PdNi3 [Cmmm] by PBEsol → net spin moment 0.61 μB/atom; vs lab value: Ni0.75Pd0.25 (alloy, Fm-3m): saturation moment per atom = 0.59 μB
ZrSi$_{3}$C$_{2}$Ge$_{2}$ [#156] by rVV10 → electronic DOS in a window of about ±0.2 eV centered on the Fermi energy 0.326 states/eV per atom
SiSn [#166] by PBE → lowest q = 0 optical phonon frequency ν$_{opt}$ (minus sign if imaginary) 54.12 cm⁻¹
W3Mo [R-3m] by EAM (force field) → volume 15.9 Å^3/atom
HgCdTe$_{2}$ [#123] by LAK → electronic DOS in a window of about ±0.2 eV centered on the Fermi energy 0.470 states/eV per atom, average Fermi velocity 5.744 10⁵ m/s
Si, two-dimensional structure by r2SCAN+D4 (remark: doubtful) → vacuum work function 4.68 eV
AlCo$_{4}$Ge [#187] by SevenNet-l3i5 (machine-learned potential) → volume 11.6 Å^3/atom
beta1-Ni$_{3}$Si by r2SCAN → lowest q = 0 optical phonon frequency ν$_{opt}$ (minus sign if imaginary) 211.6 cm⁻¹